Task: estimate the r2SCAN+D3(BJ) result for CdClI (Cm) (Cm-type order, 50% pairs of dissimilar atoms).
Answer: volume 30.3 Å³/atom

Q: What does HSE give for Ta2Nb7 (C2/m) (under 8 GPa)?
A: The volume is 17.2 Å³/atom.

Task: estimate the rev-vdW-DF2 result for MoReTe4 (P21/m).
Answer: volume 25.6 Å³/atom

Q: What does MACE-MPA-0 (machine-learned potential) give for δ-Lu6UO12?
A: The volume is 13.4 Å³/atom.

Q: What does r²SCAN give for Sc2CoGaGe (C2/m)?
A: The volume is 17.1 Å³/atom.

Q: What does r²SCAN give for NbV2P (Cmcm)?
A: The volume is 14.0 Å³/atom.

Task: estimate the MACE-MPA-0+D3(BJ) (machine-learned potential) result for C4H10N2O4 (P212121) (under biaxial strain of -1% in the (001) plane).
Answer: volume 8.1 Å³/atom
Experimentally, unstrained C4H10N2O4 (P212121) has a volume of 8.11 Å³/atom (diffraction).

Task: estimate the GGA-PBEsol result for Sb3P5O14 (P-1).
Answer: volume 15.9 Å³/atom

Task: estimate the vdW-DF2 result for stannite-type AZTS (under 3 GPa).
Answer: volume 24.2 Å³/atom

Task: estimate the PET-OMat-S (machine-learned potential) result for Ti4ZnSiC2 (P-6m2).
Answer: volume 13.4 Å³/atom

Q: What does PET-OMat-S+D3(BJ) (machine-learned potential) give for Ba3Sr5Ti8O24 (P4/mmm) (under biaxial strain of +1.5% in the (110) plane)?
A: The volume is 12.6 Å³/atom.

Task: estimate the EAM (force field) result for Ta2W4Mo (R-3m) (uniaxially strained by -1.2% along [0001]).
Answer: volume 16.3 Å³/atom

Q: What does GGA-PBEsol give for Bi3SbO2S4 (Cm) (under 3 GPa)?
A: The volume is 20.4 Å³/atom.

Task: estimate the GGA-PBEsol result for CaMgSb (I4/mmm).
Answer: volume 26.1 Å³/atom

Task: estimate the PET-OMAD-S (machine-learned potential) result for Cd3Mg2S3Te2 (I-4m2).
Answer: volume 27.6 Å³/atom

Q: What does HSE give for IrCu2Al4 (Cmmm)?
A: The volume is 14.4 Å³/atom.